| compound | space group | system | method | result | expt. |
|---|---|---|---|---|---|
| B2 HfRu | Pm-3m | - | DFT (PBEsol) | density 14.05 g cm⁻³; average nearest-neighbor distance 2.779 Å; cell parameter a 3.209 Å; average distance from the Hf site to its 8 nearest neighbors 2.779 Å | a = 3.233 Å (diffraction) |
| Al2 As1 In1 Sb2 | I-4m2 | - | DFT (PBEsol) | density 4.708 g cm⁻³; average nearest-neighbor distance 2.614 Å; cell parameter a 4.334 Å; c-axis lattice parameter 18.30 Å; average distance from the In site to its 4 nearest neighbors 2.774 Å | - |
| ZrNbC2 | P4/mmm | 1 + 1 superlattice | DFT (PBEsol) | density 7.326 g cm⁻³; average nearest-neighbor distance 2.268 Å; cell parameter a 3.225 Å; c-axis lattice parameter 4.535 Å; average nearest-neighbor distance around Zr (CN = 6) 2.276 Å; average nearest-neighbor distance around Nb (CN = 6) 2.276 Å | - |
| C1 N1 Ti2 | R-3m | - | DFT (PBEsol) | density 5.272 g cm⁻³; average nearest-neighbor distance 2.123 Å; cell parameter a 3.002 Å; c-axis lattice parameter 14.74 Å; average distance from the Ti site to its 6 nearest neighbors 2.124 Å | - |
| NaTl-type lithium aluminide | - | - | DFT (PBEsol) | density 1.785 g cm⁻³; average nearest-neighbor distance 2.737 Å; cell parameter a 6.320 Å; average distance from the Al site to its 8 nearest neighbors 2.737 Å | density 1.725 g/cm³ (δ, cubic), a = 6.373 Å (cubic) |
| Cu3 Ga1 O6 Sc2 | C2/m | - | DFT (PBEsol) | density 5.114 g cm⁻³; average nearest-neighbor distance 1.887 Å; cell parameter a 5.430 Å; lattice parameter b 9.404 Å; c-axis lattice parameter 5.961 Å; cell angle beta (conventional cell) 107.8 ° | - |
| C1 Ru1 Ti1 W1 | P-6m2 | - | DFT (r2SCAN) | density 11.34 g cm⁻³; average nearest-neighbor distance 2.256 Å; cell parameter a 2.959 Å; c-axis lattice parameter 13.32 Å; average distance from the Ru site to its 12 nearest neighbors 2.831 Å | - |
| Ag1 Au5 | R32 | - | DFT (r2SCAN) | density 17.27 g cm⁻³; average nearest-neighbor distance 2.885 Å; cell parameter a 5.003 Å; c-axis lattice parameter 14.54 Å; average distance from the Ag site to its 12 nearest neighbors 2.916 Å | - |